Calculated properties

Crystal  Space group  Theory  Remark  Result  experiment
Re  Pm-3n  r2SCAN  -  calculated band gap 0.00 eV  Re (P63/mmc): band gap = 0 eV (a metal, no gap)
ZnAl2O4 spinel  -  rigid-ion Morse (force field)  without LO-TO splitting  highest zone-center phonon 959 cm-1  highest zone-centre phonon = 758 cm⁻¹ (single crystal, Raman)